Crystal; Symmetry; Case; Functional; Remark; Result; measured
Fe₅Al₆; No. 71; (123) surface; r2SCAN; -; ΔE_Cl* (r2SCAN) -1.58 eV; -
chalcopyrite MgSnAs₂; -; interstitial H (Hᵢ); r2SCAN+rVV10; -; "ΔV_rel(H_i) 12.3 Å³; change in total cell magnetisation on addition of one hydrogen atom 0.00 μB"; -
BeGaAlO₄; No. 74; interstitial F (Fᵢ); r2SCAN, against HSE06's band edges; -; "donor level below the CBM 4.37 eV; ionisation energy of the defect's deepest level with respect to the closer band edge 2.43 eV; acceptor ionization energy ΔE_A from the valence band edge 2.43 eV"; -
Y₂Th₄SnSe₁₂; No. 6; -; G0W0 with spin-orbit coupling; -; computed bandgap 1.18 eV; -
AgInGeS4; Pnma; (010) surface; r2SCAN; perhaps lowered by a distortion; surface energy σ 0.33 J/m²; -
alpha-germanium monoselenide; No. 62; -; HSE06; -; computed minimum direct energy gap 1.38 eV; smallest direct gap 1.15 eV (single crystal, room-temperature absorption)
CaRh₂Ga₂; No. 139; (105) surface; r2SCAN; -; work function Φ 3.75 eV; -
Heusler Ru₂TaGa; -; -; r2SCAN+rVV10; -; volume per atom 14.4 Å³/atom; -
Ga₄Hf₃O₁₂; No. 12; -; a search for surface states (r2SCAN); may differ on a face or cut of like energy; "computed energy range of the band gap covered by surface states 0.83 eV; computed in-gap extent of occupied surface states above the bulk VBM 0.82 eV; computed energy depth to which empty surface states extend into the bandgap 0.01 eV"; -
YZrRe₂Os₂; No. 156; -; r2SCAN; -; formation energy per atom -0.35 eV per atom; -
sodium arsenide (Na₃As); No. 176; -; r2SCAN+rVV10; -; volume per atom 29.6 Å³/atom; Na3As (P63/mmc): volume 25.17 Å³/atom (diffraction)
Cs₄Bi₂O₅; No. 12; (201) surface; r2SCAN+rVV10; -; surface energy σ 0.23 J/m²; -
GaCr₃Te₈; No. 164; -; r2SCAN+rVV10; -; "exfoliation energy 24.8 meV/Å^2; exfoliation energy per unit area without the van der Waals term 9.6 meV/Å^2"; -
Nb₁₈N₁₉; No. 115; -; r2SCAN; -; computed bandgap 0.00 eV; -
MnIrTe; No. 216; (111) surface, slab: large; RPBE; -; ΔE_O (RPBE) 0.37 eV; -
Na₃InSb₂; No. 72; -; the study of doping limits (r2SCAN+rVV10, against HSE06's band edges); -; "lowest Fermi level attainable by p-type doping, referenced to the VBM 0.43 eV; E_CBM − E_pin for n-type doping -0.19 eV"; -
Hg₄Zn₃BeSe₈; No. 17; -; r2SCAN+rVV10; -; formation energy per atom -0.53 eV per atom; -
InBS3; R-3; -; HSE06; -; computed bandgap 0.71 eV; -
Ba2PdGe; P21/m; -; PBEsol; -; "ρ 6.13 g cm⁻³; N(E_F) 0.22 per eV per atom"; -
LaFe₂AsN; No. 63; -; r2SCAN; -; net magnetic moment μ 0.00 Bohr magnetons per atom; -
KNi₉Ge₄; No. 140; -; r2SCAN; -; "ρ 7.76 g cm⁻³; E_compound − E_competing phases 80 meV atom⁻¹; cohesive energy of the solid 4.33 eV per atom; N(E_F) 0.71 per eV per atom"; -
CuHgZnAlTe4; I-4; (100) surface; r2SCAN+rVV10; -; surface energy σ 0.58 J/m²; -
Sr₂CaO₃; No. 164; -; r2SCAN+rVV10; -; "shear modulus 66 GPa; Young's modulus (Y) 163 GPa"; -
K₃SrY₂Sc₆Ni₆Bi₇Se₃; No. 160; -; r2SCAN+rVV10; -; formation energy per atom -0.97 eV per atom; -
LiSiSe₂; No. 2; -; r2SCAN; -; formation energy per atom -0.83 eV per atom; -
ordered In₀.₁₂₅Al₀.₈₇₅Sb; No. 31; -; r2SCAN+rVV10; -; net magnetic moment μ 0.00 Bohr magnetons per atom; -
GeIr₄Te₇; No. 146; (101̄1) surface, slab: large; RPBE; -; "ΔE_H (RPBE) -0.65 eV; ΔE_O (RPBE) 1.43 eV; DFT-RPBE ΔΔE_ads(H − O) -2.08 eV"; -
Ta4GeC3; R-3m; -; r2SCAN; -; net magnetic moment μ 0.00 Bohr magnetons per atom; -
Ca2Ge7O16; P-4b2; -; r2SCAN; -; net magnetic moment μ 0.00 Bohr magnetons per atom; -
CePt₈; No. 162; -; r2SCAN; -; net magnetic moment μ 0.00 Bohr magnetons per atom; -
ScAl3N4; Cmmm; -; an optimally tuned hybrid (PBE-based); -; "computed direct–fundamental bandgap difference (optimally tuned hybrid functional) 0.00 eV; tuned percentage of short-range HF exchange 23.3 %; Wannier spread Ω of the orbital used for tuning 1.47 Å²"; -
pyrochlore thulium titanate; -; -; HSE06; -; volume per atom 11.3 Å³/atom; -